According to SevenNet-0 (machine-learned potential), Sn₃Zn₂Ba (space group P6/mmm) has a bulk modulus K of 39 GPa.
At the r2SCAN meta-GGA level, NbTaMo4 (space group Cmmm) (+4.5% shear strain between [100] and [001]) shows a computed E_g of 0.00 eV.
According to PET-OMat-S (machine-learned potential), CaNi2Si (space group Pmmn) has a bulk modulus K of 72 GPa.
According to DFT (PBEsol), InSb₂S (space group P1̄) (at the lattice parameters of InSb₂Se) (remark: doubtful) has a mean electronic dielectric constant ε_∞ of 14.52 and a polarization-averaged long-wavelength refractive index of 3.811.
At the r2SCAN meta-GGA level, Ir₂Nb₃Zr₃ (space group R32) shows a computed E_g of 0.00 eV.
At the HSE06 hybrid DFT level, HfAg2In (space group Fm-3m) (remark: doubtful: it includes the strain energy of another functional's geometry) shows an E_f of -0.05 eV per atom.
According to WC, CoRhBaP₂ (space group I4̄m2) (at the lattice parameters of BaRhCoAs₂) has a net spin moment of 0.15 Bohr magnetons per atom.
According to DFT-LDA, MgAuCaSi₂ (space group I4̄m2) has a near-Fermi-level density of states (DOS, window half-width ≈ 0.2 eV) of 0.210 states/eV per atom.
According to HSE06 hybrid DFT, Al₂Hg₂MgBa (space group P3̄m1) (at the lattice parameters of BaMgAu₂Al₂) has a wavenumber of the lowest-lying optical phonon at the Brillouin zone centre (negative if imaginary) of 44.66 cm⁻¹.
According to r2SCAN meta-GGA, Ta₂Cs₂TeSSe₄ (space group P1) (at the lattice parameters of Cs₂V₂TeSSe₄) has a wavenumber of the lowest-lying optical phonon at the Brillouin zone centre (negative if imaginary) of 32.12 cm⁻¹.
At the DFT (PBEsol) level, AgY (space group P6₃/mmc) shows a computed E_g of 0.00 eV. Experiment gives AgY (B2 (CsCl type), Pm-3m) a band gap of 0 eV (a metal, no gap).
At the r2SCAN+D4 level, BeBa₂N₂ (space group I4/mmm) shows an atomic volume of 20.3 A^3/atom.
According to HSE06 hybrid DFT, AgPdO₂ (space group Pmna) (remark: doubtful: a missing or small moment may come from starting with too little spin, or none) has a computed E_g of 0.00 eV.
At the WC level, AlCuPdIr (space group F4̄3m) shows an E_f of -0.49 eV per atom.
According to DFT (PBEsol), NbMo₃ (space group Cmcm) has a wavenumber of the lowest-lying optical phonon at the Brillouin zone centre (negative if imaginary) of 171.9 cm⁻¹, an electron-phonon coupling parameter of 0.280 and an electron mean free path at 300 K of 17.15 nm.
According to DFT (PBEsol), Cs5HBr2F2 (space group C2/m) has an electron band mass of 0.70 m_e.
At the HSE06 hybrid DFT level, Zr₂Si (space group I4/mcm) shows an atomic volume of 19.3 A^3/atom. Experiment gives it a volume of 19.39 Å³/atom (diffraction).
At the RS-DDH level, LiO (space group P4₂/mnm) ((001) in-plane biaxial strain of -3%) shows a computed minimum direct energy gap of 7.956 eV. Experiment gives unstrained LiO (P63/mmc) an optical gap of 3.0 eV (powder, 295 K, UV/Vis diffuse reflectance).
According to r2SCAN+rVV10, Ge₂S₃Se (space group Pm) has a wavenumber of the lowest-lying optical phonon at the Brillouin zone centre (negative if imaginary) of 101.5 cm⁻¹.
At the GAM level, InLu₂ (space group P6₃/mmc) (at the lattice parameters of Y₂In) shows a computed E_g of 0.00 eV.
At the DFT-LDA level, Zr₂Ge (space group P4/nmm) shows a wavenumber of the lowest-lying optical phonon at the Brillouin zone centre (negative if imaginary) of 107.1 cm⁻¹.
According to WC, Al₃AuCa₃Si₂ (space group P6̄2m) (remark: doubtful) has a near-Fermi-level density of states (DOS, window half-width ≈ 0.2 eV) of 0.214 states/eV per atom.
At the r2SCANh level, CrCl₃ (space group R3̄c) shows a computed minimum direct energy gap of 2.782 eV and a largest local magnetic moment (spin contribution) of 2.824 Bohr magnetons. Experimentally, CrCl3 (hexagonal) has an ordered moment of 2.7 μB (for Cr, neutron diffraction). Experimentally, CrCl3 (monoclinic layered, C2/m) has an optical gap of 3.1 eV (optical transmission).
According to DFT (PBEsol), BaPt2Cd2 (space group I4/mmm) (at 3 GPa) has a near-Fermi-level density of states (DOS, window half-width ≈ 0.2 eV) of 0.404 states/eV per atom.
According to DD-RSH-CAM, SrO₂ (space group Cmcm) has a computed E_g of 7.23 eV.
According to optB88-vdW, Ag₄Rh (space group I4/m) has an E_f of 0.15 eV per atom.
According to HSE06 hybrid DFT, ZnCd₄S₂Te₃ (space group R3m) has a computed minimum direct energy gap of 0.979 eV and a directionally averaged hole effective mass (harmonic mean) of 0.283 m_e.
At the WC level, Hf₄CN₃ (space group Pmmm) shows a near-Fermi-level density of states (DOS, window half-width ≈ 0.2 eV) of 0.289 states/eV per atom.
At the HSE06 hybrid DFT level, SnCdSr (space group P6₃mc) shows an elastic constant C33 of 48.43 GPa, an elastic constant C44 of 38.24 GPa, a Hill-averaged Poisson ratio of 0.198, an isotropic aggregate V_P of 3.648 km/s, a polycrystalline transverse sound velocity of 2.238 km/s and an elastic-constant Debye temperature T_D of 238.6 K.
According to HSE06 hybrid DFT, BiBa₄AsO₈ (space group Cmmm) (uniaxial strain ε = -0.75% along [100]) has an atomic volume of 16.6 A^3/atom.
According to BLYP, Mg₃PbSe₂Te₂ (space group Amm2) has a directionally averaged hole effective mass (harmonic mean) of 0.783 m_e.
At the DFT (PBEsol) level, fluorite CaF₂ (uniaxial strain ε = -0.75% along [110]) shows a strain energy of 0.229 meV/atom and a uniaxial stress σ (positive in tension) of -0.737 GPa.